DFT results

compound  space group  system  experiment  functional  result
zirconium monosulfide  P4/nmm  +3% (110) biaxial strain  -  DFT-LDA  near-Fermi-level density of states (DOS, window half-width ≈ 0.2 eV) 0.755 states/eV per atom; mean magnitude of the group velocity on the Fermi surface 4.158 10⁵ m/s
MnS6F2  C2/m  -  -  HSE06 hybrid DFT  magnetization M 0.56 μB/atom
Mg₂Cd₂S₂TeSe  P4/mmm  -  -  HSE12s+SOC  theoretical E_g 0.00 eV
BaSeBr  Immm  -  -  HSE06 hybrid DFT  a 4.638 Å; b 6.217 Å; c 15.46 Å; density 4.414 g/cc; mean distance to the closest neighbouring atom 2.982 Å
Co₅Ge  P3̄m1  pressurized to 10 GPa  -  DFT (PBEsol)  volume per atom 10.4 Å³/atom
La₆C₂BiSb  Fm3̄m  -  -  r2SCAN meta-GGA  Poisson's ratio ν_H in the Hill approximation 0.246; longitudinal sound speed in the polycrystalline material 4.136 km/s; transverse elastic wave velocity in the polycrystal 2.401 km/s; elastic-constant Debye temperature T_D 260.5 K
Ge₂S₃H₂  R3̄  pressurized to 1.5 GPa  -  RS-DDH  theoretical E_g 3.76 eV
C₂N₂Se  Cmce  -  C2N2Se (Pbca): volume 20.38 Å³/atom (diffraction)  r2SCAN+D3(BJ)  volume per atom 20.4 Å³/atom